Computed values

According to PBE linear response, Co₇Al [Im3̄m, #229] (transition: Curie) has a linear-response Curie–Weiss temperature ΘCW of 1618 K and a magnon band width W_mag (linear-response method) of 1143 meV.
At the r²SCAN level, iron monoboride [Cmcm, #63] shows a magnetic moment of 0.96 μB/atom. When FeB (FeB type, Pnma) is measured, the saturation moment per atom is 0.56 μB (bulk magnetic measurements).
According to DD-r²SCANH with spin-orbit coupling, ilmenite sodium niobium oxide has a calculated band gap of 7.04 eV. As measured, NaNbO3 (Pbcm) has a band gap of 3.28 eV (approximate).
At the HSE06 level, Tl₂Au₂HfSe₄ [P4₂/nnm, #134] shows a calculated band gap of 1.35 eV.
According to r²SCAN, FeNi [P4/nmm, #129] has a V/N of 11.3 A^3/atom. Experiment gives FeNi (P4/mmm) a volume of 11.49 Å³/atom (diffraction).
According to r²SCAN, Ru₂VSb [Fm3̄m, #225] has a shear modulus G of 116 GPa and a tensile modulus of 296 GPa.
According to PET-MAD, harmonic (on a structure that the potential relaxed and DFT didn't), LaNi₂H₇ [P6/mmm, #191] has a wavenumber of the lowest-lying q = 0 optical phonon computed with an ML potential (negative for an unstable mode) of -391 1/cm, a highest zone-centre mode wavenumber from an ML force field neglecting LO/TO splitting of 1400 1/cm, a lowest vibrational wavenumber among modes that double the unit cell (machine-learned force field, negative when imaginary) of -361 1/cm, a wavenumber of the largest imaginary mode from a machine-learned force field (written as negative, 0 if absent) of -391 1/cm and an upper limit of the phonon spectrum predicted by an ML potential of 1607 1/cm.
According to r²SCAN, LaNbO₃ [Pnma, #62] has a formation enthalpy of -3.06 eV atom⁻¹.
At the r²SCAN+D4 level, Li₃IrTe₆ [R3̄m, #166] shows a density of 6.18 g/cc, an energy relative to the most stable decomposition products of 141 meV/atom and a Fermi-level density of states of 0.10 per eV per atom.
At the r²SCAN level, CrV2O6 [Pc] shows a formation enthalpy of -2.52 eV atom⁻¹.
At the HSE06 level, Ag₂HgO₂ [C2/c, #15] shows a calculated band gap of 1.36 eV.
At the HSE06 level, MgAlB5C3 [Pm] shows a formation enthalpy of 0.03 eV atom⁻¹.
At the HSEsol level, KY2InS4 [C2/m] shows a calculated lowest direct bandgap of 2.16 eV, a density of 3.82 g/cc and an energy relative to the most stable decomposition products of 37 meV/atom.
At the PBE level, ZrNi [I4/m, #87] (non-spin-polarized) shows a formation enthalpy of -0.37 eV atom⁻¹. In experiments on ZrNi (Cmcm), the formation enthalpy is -101 kJ/mol (298 K, direct synthesis calorimetry).
At the r²SCAN level, LuRe₂ [Fd3̄m, #227] shows a formation enthalpy of -0.31 eV atom⁻¹.
According to PBE, Co3H2 [I4/mmm] has a maximum local magnetic moment of 1.89 Bohr magnetons, a μ_0M_s of 0.00 T, a magnitude of the spin polarisation P at the Fermi energy of 0.0 % and an E(lowest non-FM order) − E(FM) of -2 meV per magnetic atom.